- monoclinic Zn2Ag4CaSr5 in C2/m, at 4 GPa: r2SCAN volume 25.9 Å³/atom
- PbBi2HfO6 in R3: HSE06 volume 16.2 Å³/atom
- rhombohedral AlGa6P3As4 in R3m: PBEsol volume 21.6 Å³/atom
- Ta2TiSi3C6 in P3m1: HISS volume 11.9 Å³/atom
- TlCdF2Cl in P4mm: rVV10 volume 21.6 Å³/atom
- monoclinic KRbO2 in C2/c, +0.75% uniaxial strain along [001]: PBEsol volume 20.1 Å³/atom
- tetragonal AgIrTi2 in P4/mmm: MACE-MPA-0 (machine-learned potential) volume 15.8 Å³/atom
- tetragonal GaCoSc2 in P4/mmm: HSE06 (remark: doubtful) volume 17.8 Å³/atom
- TaRhRuCu in F-43m: AM05 volume 13.9 Å³/atom
- orthorhombic Mo3Nb in Immm: LDA volume 15.6 Å³/atom
- monoclinic SrO2 (strontium peroxide) in C2/c, at 2.5 GPa: PET-OMAD-S (machine-learned potential) volume 14.2 Å³/atom [measured: SrO2 (I4/mmm) at ambient pressure: volume = 13.76 Å³/atom (diffraction)]
- rhombohedral BeK2Cs2As2 in R-3m: r2SCAN volume 39.2 Å³/atom